Computed values

## Ni2NCl (C2), on the lattice of Cu2NCl
PBEsol results
magnetization M: 0.1 μB/atom

## Zr4HfO10 (R-3m), -1% biaxial strain in the (0001) plane
PET-OMAD-S (machine-learned potential) results
cell volume per atom: 11 Å³ per atom

## SnO2 (C2, no. 5), (001)-plane biaxial strain: +2%
PBEsol results
cell volume per atom: 27 Å³ per atom
experiment: unstrained SnO2 (P42/mnm): volume = 11.92 Å³/atom (diffraction)

## ceria (CeO2) (Fm-3m, no. 225)
PET-OMat-S (machine-learned potential) results
remark: without LO-TO splitting
highest Γ-point phonon frequency: 416 1/cm
experiment: highest zone-centre phonon = 464 cm⁻¹ (cubic fluorite, ceramic, 300 K, Raman scattering)

## SrAs2O6 (P-31m, no. 162), same cell size and shape as CaAs2O6
PET-OMat-S (machine-learned potential) results
G_VRH: 69.03 GPa
E_VRH: 180.1 GPa
elastic tensor component C11: 320.4 GPa
elastic tensor component C12: 138.0 GPa
elastic tensor component C13: 93.97 GPa
elastic tensor component C33: 173.9 GPa

## ZrV (Pm-3m, no. 221), +2.4% uniaxial deformation along [001]
PBE+rVV10L results
magnetization M: 0.0 μB/atom

## Al5GaAs6 (Pmm2, no. 25), (001)-plane biaxial strain: -3%
PBE results
cell volume per atom: 23 Å³ per atom

## wurtzite AlP (P63mc), +3.38% shear strain between [11-20] and [0001]
PBEsol results
mean nearest-neighbor separation: 2.360 Å
d_min(P–first shell): 2.360 Å
distance from P to its farthest first-shell neighbor: 2.377 Å

## HgCd4Te5 (I-4, no. 82), (001)-plane biaxial strain: +2%
r2SCAN+rVV10 results
cell volume per atom: 35 Å³ per atom

## In (R-3m, no. 166)
PBE+D3 results
cell volume per atom: 27 Å³ per atom
experiment: In (I4/mmm): volume = 25.49 Å³/atom (diffraction)

## ZnCd3O4 (P-43m), -1% biaxial strain in the (111) plane
LDA results
cell volume per atom: 14 Å³ per atom

## Sb2Se (I4_1/amd, no. 141)
PET-OMAD-S (machine-learned potential) results
incompressibility: 55 GPa